Computed values

Task: estimate the PBEsol result for Al2Ga2B3As7 in I-4m2.
Answer: m_e* 0.30 m_e

Q: What does PBE give for Zn3S2Se in C222 (-2.4% [010] uniaxial strain)?
A: The volume per atom is 19.0 Å3/atom.

Task: estimate the PBEsol result for tetrataenite (NiFe) (+2% equibiaxial strain in (001)).
Answer: volume per atom 11.0 Å3/atom
Experiment gives unstrained NiFe (P4/mmm) a volume of 11.49 Å³/atom (diffraction).

Task: estimate the PBE result for ordered Sn0.5Si0.5O2 in Cmmm.
Answer: volume per atom 10.2 Å3/atom

Task: estimate the PBEsol result for a sheet of LaLuGeI2.
Answer: ΔE_f -1.32 eV atom⁻¹

Task: estimate the revPBE result for zinc blende LiBr (remark: doubtful: it includes the strain energy of another functional's geometry).
Answer: total energy with respect to the NaCl-type structure -53.02 meV atom⁻¹

Task: estimate the LDA result for PbSnBa2O6 in P4/mmm (remark: doubtful).
Answer: density of electronic states g(E) within roughly 0.2 eV on either side of the Fermi level 0.056 states/eV per atom

Task: estimate the SCAN result for Ta2WMo2 in Fmmm (+1.6% uniaxial strain along [001]).
Answer: density of electronic states g(E) within roughly 0.2 eV on either side of the Fermi level 0.526 states/eV per atom

Q: What does PBEsol give for Sn2CoMn in Fm-3m (-2.4% equibiaxial strain in (111)) (remark: not the ground state)?
A: The density of electronic states g(E) within roughly 0.2 eV on either side of the Fermi level is 0.767 states/eV per atom, the Fermi velocity averaged over the Fermi surface is 2.221 10⁵ m/s, the spin polarization near E_F is 41.46 %, the largest on-site spin moment is 0.247 Bohr magnetons and the average in-plane stress (tensile positive) is -1.318 GPa.

Q: What does PBEsol give for CuInO in Cmme (at 15 gigapascals)?
A: The density of electronic states g(E) within roughly 0.2 eV on either side of the Fermi level is 0.200 states/eV per atom.

Q: What does r²SCAN give for H3Cu2O3Cl in R-3m (+2.4% biaxial (10-10) strain at constant perpendicular cell length)?
A: The density of electronic states g(E) within roughly 0.4 eV on either side of the Fermi level is 0.365 states/eV per atom, the elastic strain energy is 4.497 meV atom⁻¹ and the average in-plane stress (tensile positive) is 3.213 GPa.

Task: estimate the LAK result for In2GaSe3 in Immm (remark: doubtful: it includes the strain energy of another functional's geometry).
Answer: ΔE_f -0.44 eV atom⁻¹

Task: estimate the rSCAN result for hcp Re (at 5 gigapascals).
Answer: computed band gap E_g 0.00 eV
Experimentally, Re (P63/mmc) at ambient pressure has a band gap of 0 eV (a metal, no gap).

Task: estimate the LDA result for ordered NbS1.5Se0.5 in P3m1 (+2% equibiaxial strain in (0001)).
Answer: computed band gap E_g 0.00 eV

Q: What does SevenNet-0 (machine-learned potential) give for Bi2OsFeI2 in P2/m?
A: The lowest optical-branch frequency at the BZ center (negative for an imaginary mode) is 54.65 cm^-1.

Q: What does PBE+U give for LiVOF2 in C2/c?
A: The largest on-site spin moment is 1.900 Bohr magnetons.

Q: What does rev-vdW-DF2 give for Mg3GeO4 in Cm?
A: The volume per atom is 10.9 Å3/atom.

Q: What does MACE-MPA-0+D3(BJ) (machine-learned potential) give for 1T-HfS2 in P-3m1 (-1% uniaxial strain along [1-100])?
A: The elastic strain energy is 0.980 meV atom⁻¹ and the uniaxial stress (tension positive) is -1.456 GPa.

Task: estimate the PBE result for AgNaGeO3 in Pmm2.
Answer: computed band gap E_g 0.44 eV

Task: estimate the r²SCAN result for eta-Sn4Au in Ccce (+1.5% equibiaxial strain in (010)).
Answer: density of electronic states g(E) within roughly 0.2 eV on either side of the Fermi level 0.423 states/eV per atom, elastic strain energy 2.582 meV atom⁻¹ and average in-plane stress (tensile positive) 0.900 GPa

Q: What does revTPSS give for W2CuMgO8 in P2?
A: The total magnetic moment per atom is 0.08 μB/atom.

Q: What does HSE06 give for a 2D form of ordered GeS0.5Se0.5?
A: The computed band gap E_g is 1.45 eV.

Task: estimate the rev-vdW-DF2 result for Mo3WS3Te5 in Pm (-0.8% equibiaxial strain in (001)).
Answer: lattice parameter a 5.783 Å, cell length b 3.366 Å, c-axis length 14.01 Å, calculated density 7.350 g/cm^3, average nearest-neighbor distance 2.537 Å and distance from molybdenum to the closest atom in its first coordination shell 2.411 Å

Q: What does r²SCAN give for NaHSO4 in P21/c (+1.2% shear strain between [100] and [010])?
A: The m_e* is 0.55 m_e.